DFT results

NbRhZn (space group No. 107)
functional: PBEsol
N(E) within ~0.2 eV of EF: 0.680 states/eV per atom
mean Fermi velocity ⟨vF⟩: 2.934 10⁵ m/s
direction-averaged ωp: 3.521 eV
Drude ħω_p (ab-plane component): 3.421 eV
unscreened plasma frequency along c: 3.712 eV
directionally averaged resistivity–mean free path product: 14.23 10⁻¹⁶ Ω m²

TaNb4Mo (space group Cmmm), +2% uniaxial strain along [100], other dimensions held
functional: LDA
N(E) within ~0.2 eV of EF: 1.262 states/eV per atom

CGe (space group No. 24)
functional: revTPSS
N(E) within ~0.2 eV of EF: 0.030 states/eV per atom

NbSi (space group Cmcm)
functional: r2SCAN
N(E) within ~0.2 eV of EF: 0.507 states/eV per atom
mean Fermi velocity ⟨vF⟩: 5.495 10⁵ m/s
isotropic shear modulus μ (Hill approximation): 106.2 GPa
Young's modulus E in the Hill approximation: 270.1 GPa
ν_VRH: 0.271
longitudinal wave velocity of the polycrystalline aggregate: 7.180 km s⁻¹

ordered Sn₁.₅Si₁.₅Pb (space group No. 38), 2 GPa
functional: LDA
N(E) within ~0.2 eV of EF: 0.130 states/eV per atom

Sr2CuGa (space group R3m)
functional: HISS
N(E) within ~0.2 eV of EF: 0.650 states/eV per atom

ordered LaAl₀.₂₅Ga₀.₇₅ (space group No. 8)
functional: vdW-DF3-opt1
N(E) within ~0.2 eV of EF: 1.053 states/eV per atom

ordered Sr₀.₅Ca₁.₅Zn (space group No. 99)
functional: PBEsol
N(E) within ~0.2 eV of EF: 0.779 states/eV per atom
isotropic shear modulus μ (Hill approximation): 16.02 GPa
Young's modulus E in the Hill approximation: 39.53 GPa
stiffness matrix element C11: 50.20 GPa
stiffness matrix element C12: 10.08 GPa
stiffness matrix element C13: 16.88 GPa

Au₃In (space group No. 221), fixed Pd₃In cell
functional: PBEsol
N(E) within ~0.2 eV of EF: 0.283 states/eV per atom
mean Fermi velocity ⟨vF⟩: 12.31 10⁵ m/s

bcc Nb, [001] axis strained uniaxially by -1.5%
functional: r2SCAN
N(E) within ~0.2 eV of EF: 1.470 states/eV per atom
mean Fermi velocity ⟨vF⟩: 5.748 10⁵ m/s
direction-averaged ωp: 9.288 eV
Drude ħω_p (ab-plane component): 9.232 eV
unscreened plasma frequency along c: 9.398 eV
directionally averaged resistivity–mean free path product: 3.963 10⁻¹⁶ Ω m²
lab value: unstrained Nb (Im-3m): plasma energy = 7.21 eV (from infrared Drude fit, optical), plasma energy = 7.91 eV (from infrared Drude fit, optical), product of resistivity and mean free path = 3.72 10⁻¹⁶ Ω m² (the material constant of Mayadas et al.)

TiZrTa2Si2 (space group I4mm)
functional: LDA
N(E) within ~0.2 eV of EF: 0.491 states/eV per atom

CoSi₂Al₆ (space group No. 189)
functional: r2SCAN
N(E) within ~0.2 eV of EF: 0.191 states/eV per atom

Mg₅PdAl (space group No. 123), fixed Mg₅PdIn cell
functional: HISS
N(E) within ~0.2 eV of EF: 0.295 states/eV per atom

LaZrCo₂Si₂ (space group No. 164), biaxially strained by -3% in the (0001) plane, cell otherwise fixed
functional: r2SCAN
N(E) within ~0.2 eV of EF: 0.789 states/eV per atom
strain energy per atom: 30.80 meV/atom
⟨σ∥⟩ (tension positive): -9.739 GPa

ordered Zr₀.₅Ti₀.₅Si₂ (space group No. 38)
functional: r2SCAN
N(E) within ~0.2 eV of EF: 0.211 states/eV per atom
direction-averaged ωp: 2.831 eV
directionally averaged resistivity–mean free path product: 31.77 10⁻¹⁶ Ω m²

In2Ga2AsBi3 (space group Pmm2), on the lattice of In2Ga2AsSb3
functional: r2SCAN
N(E) within ~0.2 eV of EF: 0.046 states/eV per atom

Hf₂TiSe₆ (space group No. 164), fixed Hf₂TiS₆ cell
functional: HSE06+D3(BJ)
N(E) within ~0.2 eV of EF: 0.092 states/eV per atom

CaYRh2 (space group Fm-3m), on the lattice of CaYPt2
functional: LDA
N(E) within ~0.2 eV of EF: 0.369 states/eV per atom
mean Fermi velocity ⟨vF⟩: 7.621 10⁵ m/s

AgNi2AlO4 (space group I-42m), on the lattice of AgZn2AlO4
functional: r2SCAN+rVV10
remark: doubtful: the run may have ended in a false, metastable or unconverged electronic or spin state
N(E) within ~0.2 eV of EF: 0.305 states/eV per atom
spin polarization near the Fermi level: -99.21 %

Mn2RhIn (space group F-43m), on the lattice of Mn2CoIn
functional: PBEsol
N(E) within ~0.2 eV of EF: 1.134 states/eV per atom
mean Fermi velocity ⟨vF⟩: 1.894 10⁵ m/s
spin polarization near the Fermi level: -58.69 %
largest local spin magnetic moment μ_spin: 3.305 μB

CaAg₃Ga₂ (space group No. 65), (001)-plane biaxial strain: -2%
functional: rev-vdW-DF2
N(E) within ~0.2 eV of EF: 0.332 states/eV per atom
⟨σ∥⟩ (tension positive): -2.936 GPa

Zr₃Pb (space group No. 194), fixed Zr₃Ga cell
functional: TASK
N(E) within ~0.2 eV of EF: 0.682 states/eV per atom

B2 AuMg (space group Pm-3m), +2.25% biaxial strain in the (001) plane, other dimensions held
functional: r2SCAN
N(E) within ~0.2 eV of EF: 0.276 states/eV per atom
mean Fermi velocity ⟨vF⟩: 13.93 10⁵ m/s
strain energy per atom: 9.506 meV/atom
⟨σ∥⟩ (tension positive): 3.746 GPa

MnFePdGa (space group F-43m)
functional: HSE06
N(E) within ~0.2 eV of EF: 0.853 states/eV per atom
spin polarization near the Fermi level: -68.89 %
largest local spin magnetic moment μ_spin: 4.193 μB

Ti₄PtLi (space group No. 123)
functional: PBEsol
N(E) within ~0.2 eV of EF: 0.557 states/eV per atom
isotropic shear modulus μ (Hill approximation): 40.30 GPa
Young's modulus E in the Hill approximation: 102.5 GPa
stiffness matrix element C11: 148.4 GPa
stiffness matrix element C12: 47.38 GPa
stiffness matrix element C13: 64.91 GPa

Cd₂InN (space group No. 166), fixed Mg₂InN cell
functional: r2SCAN+SOC
N(E) within ~0.2 eV of EF: 0.380 states/eV per atom
mean Fermi velocity ⟨vF⟩: 4.692 10⁵ m/s

CoPt₂Ni₂ (space group No. 107)
functional: mBEEF
N(E) within ~0.2 eV of EF: 0.988 states/eV per atom
spin polarization near the Fermi level: -66.40 %
largest local spin magnetic moment μ_spin: 2.096 μB

ordered Sn₀.₅Ge₀.₂₅Si₀.₂₅ (space group No. 25), (001)-plane biaxial strain: +0.75%
functional: PBEsol
N(E) within ~0.2 eV of EF: 0.070 states/eV per atom
strain energy per atom: 0.875 meV/atom
⟨σ∥⟩ (tension positive): 0.664 GPa

NiCu₂ (space group No. 139), [110] axis strained uniaxially by -2.4%
functional: vdW-DF-C09
N(E) within ~0.2 eV of EF: 0.660 states/eV per atom
mean Fermi velocity ⟨vF⟩: 4.533 10⁵ m/s
strain energy per atom: 1.759 meV/atom
uniaxial tensile stress (negative in compression): -1.857 GPa

BaAg₅ (space group No. 191)
functional: r2SCAN+SOC
N(E) within ~0.2 eV of EF: 0.508 states/eV per atom

CaRh₃SnGe (space group No. 187)
functional: rev-vdW-DF2
remark: doubtful
N(E) within ~0.2 eV of EF: 0.408 states/eV per atom

MnFeSn₂ (space group No. 225)
functional: r2SCAN
N(E) within ~0.2 eV of EF: 0.772 states/eV per atom
mean Fermi velocity ⟨vF⟩: 5.049 10⁵ m/s
spin polarization near the Fermi level: -54.97 %
largest local spin magnetic moment μ_spin: 4.036 μB